Calculated properties

* PbCa2F6 [P-3m1]: PET-MAD-S 1.6 (machine-learned potential) E_f -3.69 eV atom⁻¹
* CaAg4Sb2 [R-3m]: MACE-MPA-0 (machine-learned potential) wavenumber of the lowest-lying optical phonon at the Brillouin zone centre (negative if imaginary) 41.79 cm-1
* K2IrF6 [P-3m1]: DFT-PBE DOS within ~0.2 eV of E_F 0.757 states/eV per atom, spin polarisation near the Fermi level -99.22 %, largest local magnetic moment (spin contribution) 0.692 μB
* Sc2CoZn4Pb4 [Pmm2], constrained to the Y2CoZn4Pb4 lattice: DFT-PBE mean NN distance 2.872 Å, mean radius of the first coordination shell around the scandium site 3.249 Å
* SnSi3O8 [C2]: SevenNet-0+D3(BJ) (machine-learned potential) E_f -2.48 eV atom⁻¹
* InGaBi2 [R3m], -0.8% biaxial strain in the (0001) plane: DFT (LDA) cell volume per atom 33.4 Å³/atom
* YAg2 [I4/mmm]: DFT-PBE E_f -0.34 eV atom⁻¹ [measured: formation enthalpy -79.8 kJ/mol, or -0.2757 eV/atom (high-temperature direct synthesis calorimetry)]
* BaSrZrTiO6 [F-43m], -2% equibiaxial strain in (001): B3LYP computed minimum direct band gap 4.252 eV